Calculated properties

At the PET-MAD-S 1.6 (machine-learned potential) level, InIr2Y (space group P63/mmc, no. 194) (+3% axial strain in the [1-100] direction) shows a strain energy per atom of 5.961 meV per atom and an axial stress under uniaxial loading (tensile positive) of 3.217 GPa.
At the DFT (PBEsol) level, Al4CuCoTa2 (space group R-3m, no. 166) shows an average volume per atom of 14.5 Å³/atom.
According to PET-OMat-S (machine-learned potential), Ru2Mo5 (space group C2/m, no. 12) has an average volume per atom of 15.3 Å³/atom.
According to SevenNet-l3i5 (machine-learned potential), Bi3Ba7S2 (space group I4/mmm, no. 139) has a C44 of 6.84 GPa, a Poisson's ratio (Voigt–Reuss–Hill average) of 0.327, a vL (polycrystal) of 2.969 km/s, a transverse acoustic velocity vT in polycrystalline form of 1.506 km/s and a θD^el of 141.8 K.
According to DFT-LDA, N (space group Immm) (at 1.5 GPa) (remark: doubtful: it relaxed to a cell whose proportions differ from the given one's by over 8%) has a CBM effective mass of 1.24 m₀.
At the WC level, Mn4HgGaC2 (space group P-6m2) (spins ferromagnetic) shows a total magnetic moment per atom of 0.97 μB/atom.
According to MS0, α-Pd3Nb ((110)-plane biaxial strain: +3%, cell clamped out of plane) has an average DOS within approximately ±0.2 eV of the Fermi level of 0.463 states/eV per atom and a mean carrier speed at the Fermi energy of 4.518 10⁵ m/s.
According to DFT (PBEsol), TiPd2CoSi4 (space group Pm) has an average DOS within approximately ±0.2 eV of the Fermi level of 0.452 states/eV per atom.
According to DFT (PBEsol), Hg2Zn3Se4Te (space group R3m) has an average volume per atom of 26.1 Å³/atom.
According to rigid-ion Morse (force field), Cr4SrBaO8 (space group P-31m, no. 162) (remark: doubtful: it relaxed to a cell whose proportions differ from the given one's by over 8%; without LO-TO splitting) has a highest phonon wavenumber at q = 0 (without LO–TO splitting) of 814 cm^-1.
According to SCAN, TaW5 (space group P4/mmm, no. 123) has an average volume per atom of 15.8 Å³/atom.
When unstrained In0.75Ga0.25As (alloy, F-43m) is measured, the band gap is 0.57 eV (12 K, band-to-band photoluminescence peak). According to vdW-DF-C09, GaIn3As4 (space group I4/mmm, no. 139) (+1.6% (001) biaxial strain) has a calculated band gap of 0.00 eV.